Experimentally, CuYO2 (phase not stated) has an optical gap of 3.5 eV.
Q: What does HSE06 give for 3R-CuYO₂?
A: The theoretical maximum gap around the Fermi energy is 3.933 eV and the theoretical HOMO-LUMO gap is 3.933 eV.

As measured, undoped Sr3NBi (Pm-3m) has a band gap of 0.89 eV (powder, diffuse reflectance).
Q: What does DD-r²SCANH give for As at the N position in antiperovskite Sr₃NBi (1 of 7 replaced)?
A: The theoretical maximum gap around the Fermi energy is 1.099 eV and the theoretical HOMO-LUMO gap is 1.099 eV.

As measured, Mg3V2O8 (Cmce) has an optical gap of 3.85 eV (fundamental absorption boundary, optical absorption).
Q: What does SCAN0 give for magnesium orthovanadate (Mg₃V₂O₈) (Cmce)?
A: The theoretical maximum gap around the Fermi energy is 6.145 eV and the theoretical HOMO-LUMO gap is 6.145 eV.

Task: estimate the GGA-PBEsol result for Hg at the Zn position (site 1 of 4) in Zn₇BeTe₈ (Amm2) (1 of 14 replaced).
Answer: theoretical maximum gap around the Fermi energy 1.265 eV and theoretical HOMO-LUMO gap 1.265 eV

Task: estimate the LAK result for AlInCaS₄ (Cmcm).
Answer: theoretical maximum gap around the Fermi energy 2.256 eV and theoretical HOMO-LUMO gap 2.256 eV

When Zr3N4 (I-43d) is measured, the band gap is 1.6 eV (cubic (c-Zr3N4)).
Q: What does SG4 give for Th3P4-type zirconium(IV) nitride?
A: The theoretical maximum gap around the Fermi energy is 0.783 eV and the theoretical HOMO-LUMO gap is 0.783 eV.

Task: estimate the B3LYP result for Si6C5Ge (C222).
Answer: theoretical maximum gap around the Fermi energy 1.647 eV and theoretical HOMO-LUMO gap 1.647 eV

Measurements on Cd0.25Zn0.75Se (alloy, F-43m) find a band gap of 2.46 eV (film, 15 K, photoluminescence).
Task: estimate the r²SCAN result for Li at the Zn position (site 2 of 2) in ordered Cd₀.₂₅Zn₀.₇₅Se (Pmm2) (1 of 12 replaced).
Answer: theoretical maximum gap around the Fermi energy 1.706 eV and theoretical HOMO-LUMO gap 0.000 eV

Q: What does HSE06 give for neutral Sr on the Ca site in Na₃Sr₂CaSb₂Bi (Amm2) (36-atom supercell)?
A: The theoretical maximum gap around the Fermi energy is 1.223 eV and the theoretical HOMO-LUMO gap is 1.223 eV.

Q: What does GFN1-xTB (tight binding) give for Ge₃Si₈C (P3m1)?
A: The theoretical maximum gap around the Fermi energy is 0.250 eV and the theoretical HOMO-LUMO gap is 0.250 eV.

Task: estimate the LDA result for a neutral Te-site vacancy (site 4 of 6) in Zn₃Cd₄SeTe₆ (R3m) (42-atom supercell).
Answer: theoretical maximum gap around the Fermi energy 0.403 eV and theoretical HOMO-LUMO gap 0.403 eV

Q: What does r²SCANh give for P at the As position (site 1 of 3) in Al₄In₂As₃Sb₃ (P3m1) (1 of 9 replaced)?
A: The theoretical maximum gap around the Fermi energy is 0.652 eV and the theoretical HOMO-LUMO gap is 0.652 eV.

Q: What does r²SCAN give for Te substituting for Ag (site 1 of 2) in Ag3PSe4 (Pmn21) (1 in 12)?
A: The theoretical maximum gap around the Fermi energy is 1.137 eV and the theoretical HOMO-LUMO gap is 0.000 eV.

Q: What does GW (G0W0 from r²SCAN) give for a neutral Na-on-Ga antisite in NaIn2GaI4 (P2/m) (32-atom cell)?
A: The theoretical maximum gap around the Fermi energy is 2.541 eV and the theoretical HOMO-LUMO gap is 2.541 eV.

Q: What does r²SCAN give for neutral P on the As site in GaInPAs (P4̄m2) (32-atom supercell)?
A: The theoretical maximum gap around the Fermi energy is 0.872 eV and the theoretical HOMO-LUMO gap is 0.872 eV.

Task: estimate the GW (G0W0 from r²SCAN) result for SnGe₅S₃Te₃ (P1) (remark: doubtful: the step to a band edge, which was taken from another method's bands, may not hold here).
Answer: theoretical maximum gap around the Fermi energy 0.302 eV and theoretical HOMO-LUMO gap 0.302 eV